DFT results

## rhombohedral Li2TeI6 [R-3], 2D form, 1 layer
r2SCAN+D3(BJ) results
harmonic average of the effective mass of holes over crystal directions: 1.853 m₀

## monoclinic Ga6PSb5 [Pm], neutral V_Sb (site 1 of 5), 24-atom cell, from the pure elements
PET-OMat-S (machine-learned potential) results
energy of formation: 2.34 eV

## monoclinic Cs2P2MnSe6 [P21/c], As_Se (site 2 of 3), 4.17% As
DFT (PBEsol) results
total spin magnetic moment of the cell: 19 μ_B
largest local magnetic moment (spin contribution): 4.335 μ_B

## tetragonal Al2Cu2Ag (100) surface [P4/mbm], 10.7 Å film
HSE06 hybrid DFT results
remark: doubtful: it includes the strain energy of another functional's geometry
surface energy γ: 1.03 J/m^2

## monoclinic ordered Ga0.7Al0.3 [C2/m]
r2SCAN+D4 results
average volume per atom: 16.7 Å^3/atom

## cubic Ni7Ti4Ge6 [Im-3m], Zn_Ni (6-fold site), 1 in 14
DFT (PBEsol) results
electronic density of states near the Fermi level (within about 0.4 eV): 0.868 states/eV per atom

## WPt3 [Pmmn], (100) surface, 6.8 Å film
r2SCAN meta-GGA results
⟨dNN⟩: 2.684 Å
z_max − z_min of the slab's atomic positions: 4.564 Å
separation of the closest pair of atoms: 2.601 Å

## ZrTi6N7 [R-3m]
DFT (PBEsol) results
a-axis lattice constant: 3.011 Å
unit-cell parameter c: 51.67 Å

## tetragonal In5Ru4La9 [I4/mmm], Zn_In (8-fold site), 1 in 10
HSE06 hybrid DFT results
substitution energy E_sub: 0.90 eV

## Y2Sc3InN6 [C2], neutral Sc vacancy (site 2 of 3), 36-atom cell
r2SCAN meta-GGA results
remark: doubtful: the moment doesn't fit the electron count, so bands are partly filled on this k-mesh
total spin magnetic moment of the cell: 2.728 μ_B
largest local magnetic moment (spin contribution): 0.426 μ_B

## rhombohedral AlZn3Y4 [R-3m]
DFT (PBEsol) results
C33: 141.4 GPa
C44: 34.80 GPa
Poisson's ratio (Voigt–Reuss–Hill average): 0.258

## tetragonal Ru5V4Zr (110) surface [P4/mmm], 4.2 Å film
GAM results
work function: 4.24 eV

## trigonal Pt2Co3Rh (10-10) surface [P-3m1], 9.2 Å film
SOGGA results
magnetic moment per atom: 1.18 μ_B/atom

## monoclinic Bi4Te3 [C2/m]
DFT (PBEsol) results
average volume per atom: 33.8 Å^3/atom
measured: Bi4Te3 (R-3m): volume = 34.22 Å³/atom (diffraction)

## rhombohedral SrHfO3 (strontium hafnate) [R-3c], neutral Hf_Sr, 40-atom cell
HSE06 hybrid DFT results
computed maximum gap around the Fermi energy: 4.006 eV
computed E_LUMO − E_HOMO: 1.825 eV
measured: undoped SrHfO3 (cubic perovskite, Pm-3m): band gap = 6.1 eV

## hexagonal Al3NiNb2 [P63/mmc]
DFT (PBEsol) results
remark: without LO-TO splitting
highest Γ-point phonon frequency: 534 cm^-1

## orthorhombic MnMo5Nb6 (001) surface [Immm], 20.2 Å film
DFT (PBEsol) results
surface energy γ: 2.87 J/m^2

## CoPt2Ni [Pmm2]
EAM (force field) results
remark: without LO-TO splitting
highest Γ-point phonon frequency: 252 cm^-1

## tetragonal Ag2Au3 [P4/m]
HSE06 hybrid DFT results
computed band gap: 0.00 eV

## rhombohedral ordered ScIn0.5Ga0.5O3 [R-3]
AM05 results
average volume per atom: 12.3 Å^3/atom

## Mg2GeSiO6 [P21/c], (010) surface, 5.0 Å film
MS0 results
remark: doubtful: it includes the strain energy of another functional's geometry
surface energy γ: 1.22 J/m^2

## orthorhombic MoTi2C3 (001) surface [Pnma], 13.7 Å film
HSEsol results
electronic density of states near the Fermi level (within about 0.2 eV): 0.267 states/eV per atom

## L10 IrNb, In_Nb, 1 in 16
HSE06 hybrid DFT results
electronic density of states near the Fermi level (within about 0.4 eV): 0.607 states/eV per atom

## tetragonal Zr2Ge [P4/nmm]
DFT (PBEsol) results
remark: without LO-TO splitting
highest Γ-point phonon frequency: 253 cm^-1

## rhombohedral Hf4Te3SH4Br4 [R3m]
rev-vdW-DF2 results
ΔHf: -1.10 eV atom⁻¹

## cubic AlPtNb6 [Pm-3], Ge_Al, 1 in 4
r2SCAN meta-GGA results
substitution energy E_sub: -0.10 eV

## hexagonal GaCuMn (10-10) surface [P-62m], 14.1 Å film
HSE06 hybrid DFT results
electronic density of states near the Fermi level (within about 0.2 eV): 0.292 states/eV per atom
electron spin polarization in an energy window around EF: -20.70 %
largest local magnetic moment (spin contribution): 4.316 μ_B

## tetragonal NiCoRu [I4mm]
DFT-LDA results
remark: doubtful: it includes the strain energy of another functional's geometry
ΔHf: 0.18 eV atom⁻¹

## tetragonal Ag2HgI4 (silver mercury iodide) [I-42m]
HSE06 hybrid DFT results
computed lowest direct bandgap: 2.357 eV
measured: Ag2HgI4 (I-4): band gap = 2.45 eV (nanostructure, diffuse reflectance)

## Heusler GaMnCo2, Ni_Co, 1 in 16
r2SCAN meta-GGA results
a-axis lattice constant: 5.684 Å
average of the 8 shortest interatomic distances from the doping site: 2.478 Å
change in average atomic volume: 0.325 %

## beta-cristobalite SiO2 [I-42d]
rMGGAC results
computed maximum gap around the Fermi energy: 6.924 eV
computed E_LUMO − E_HOMO: 6.924 eV
measured: SiO2 (phase not stated): band gap = 9.0 eV (300 K)

## hexagonal NiPdCo2 (11-20) surface [P-6m2], 3.8 Å film
DFT (PBEsol) results
electronic density of states near the Fermi level (within about 0.2 eV): 1.585 states/eV per atom
electron spin polarization in an energy window around EF: -77.49 %
largest local magnetic moment (spin contribution): 2.005 μ_B